optB88-vdW predicts that orthorhombic Ni-Al compound Ni5Al3 in #65 (+3% (010) biaxial strain) has a density of states within about 0.2 eV of the Fermi energy of 0.471 states/eV per atom, a ΔE vs. the undeformed cell of 12.55 meV atom⁻¹ and a direction-averaged in-plane stress σip (positive for tension) of 5.244 GPa. r2SCAN gives tetragonal Mo-Ir-Cu compound Mo6IrCu in #123 a resistivity ρ at 300 K of 19 micro-ohm cm. r2SCAN+rVV10 predicts that trigonal tin bismuth sulfide (SnBi4S7) in #164 (+1.2% [11-20] uniaxial strain) has a lowest q = 0 optical phonon frequency ν_opt (minus sign if imaginary) of 15.96 cm-1. B1WC gives trigonal ZnHgSeTe in #156 (+1.5% (001) biaxial strain) a calculated VBM–CBM gap of 0.3 eV. HSE06 predicts that triclinic Na2LiInBr2Cl4 in #1 (+1.6% [100] uniaxial strain) has a calculated VBM–CBM gap of 4.6 eV. HSE06 gives trigonal magnesium lanthanum copper germanide (MgLaCu2Ge2) in #164 (lattice fixed to that of MgLaPd2Ge2) a calculated VBM–CBM gap of 0.0 eV. PBEsol+SOC gives orthorhombic Hf3TiCN3 in #47 a density of states within about 0.2 eV of the Fermi energy of 0.353 states/eV per atom. HSE06 predicts that CaAg2Ge2 in I4/mmm (remark: without LO-TO splitting) has a highest Γ-point phonon frequency of 264 cm-1. PET-OMAD-S (machine-learned potential) predicts that La4Cd3Ga in R-3m (on the lattice of La4Zn3Ga) (remark: without LO-TO splitting) has a highest Γ-point phonon frequency of 148 cm-1. PET-OMAD-S+D3(BJ) (machine-learned potential) predicts that Ba2SSe in R-3m (-1.6% uniaxial strain along [0001]) has a ΔE vs. the undeformed cell of 1.008 meV atom⁻¹ and a uniaxial tensile stress (negative in compression) of -0.604 GPa. HSE06 gives rhombohedral cadmium mercury zinc sulfide (Cd2HgZnS4) in #160 a calculated lowest direct band-gap energy E_dir of 1.623 eV. SevenNet-0 (machine-learned potential) predicts that Sc4HfNbCo6 in I4/mmm has a V/N of 15 Å3/atom. PBEsol predicts that orthorhombic Lu2O3 (lutetium sesquioxide) in #62 (remark: without LO-TO splitting) has a highest Γ-point phonon frequency of 614 cm-1. When Lu2O3 (Ia-3) is measured, the highest zone-centre phonon is 612 cm⁻¹ (Raman). HSE12s+SOC gives PdPbF6 in R-3 (remark: doubtful: it relaxed to a cell whose proportions differ from the given one's by over 8%) a V/N of 19 Å3/atom. HSE06 predicts that Cs2LiBiCl6 in Fm-3m has a cell length a of 10.68 angstrom, a ρ_calc of 3.791 g/cc and an average distance from each atom to its closest neighbor of 2.867 angstrom. PBEsol+U+D3(BJ)+SOC gives trigonal MgZn3Se2Te2 in #156 (at p = 6 GPa) a V/N of 23 Å3/atom.